[DFT (r2SCAN)] PbHg3Ti4O12 (space group Im-3), (100) surface: γ_surf = 1.38 J/m^2
[DFT (r2SCAN)] Bi2CuLi5 (space group P-4m2, #115), (201) surface: γ_surf = 0.47 J/m^2
[a Pourbaix diagram (r2SCAN, with tabulated energies of ions and oxides)] Cu2Mg (space group Fd-3m, #227), pH: 7: ΔG_pbx (pH 7, 1.23 V) = 3.00 eV atom⁻¹, mole fraction of constituent elements other than O and H leached or evolved as gas at 1.23 V, pH 7 = 33 %, volume ratio of oxygen-containing solid products to the parent phase at pH 7 and 1.23 V = 1.0
[DFT (r2SCAN)] GaO6Si2Tl (space group P1, #1): D_calc = 4.58 g/cm3, ΔE vs. competing phases = 2 meV per atom, cohesive energy Ec = 5.61 eV atom⁻¹
[r2SCAN+U] HfO6Pt2 (space group P-31m, #162): E_form = -1.71 eV atom⁻¹
[DFT (PBEsol)] Hg2Mg (space group I4/mmm, #139), (101) surface: WF = 4.28 eV
[DFT (r2SCAN)] Co3Cu (space group Pm-3m, #221): E_form = 0.09 eV atom⁻¹
[r2SCAN+D4] F24Ge4Hg9Sc2 (space group P-3, #147), (0001) surface: WF = 3.55 eV
[DFT (r2SCAN)] Ba2GaH2LiP2 (space group P-4m2, #115): net magnetization = 0.00 Bohr magnetons per atom
[Boltzmann transport with scattering in proportion to the density of states (r2SCAN's bands fitted to HSE06's, with spin-orbit coupling)] GeLa2Te (space group R-3m, #166): thermoelectric power of the undoped compound at 300 K, with relaxation time inversely proportional to the density of states = -21 uV/K, thermoelectric power for 10²⁰ electrons/cm³ at 300 K assuming a relaxation time inversely proportional to the density of states = -23 uV/K, p-type Seebeck coefficient S (10²⁰ cm⁻³, 300 K, DOS-proportional scattering) = -18 uV/K
[r2SCAN+rVV10] Bi2SbTe (space group R-3m): volume per atom = 32.3 Å3/atom
[DFT (r2SCAN)] CaPd5 (space group P6/mmm, #191), (30-31) surface: WF = 4.29 eV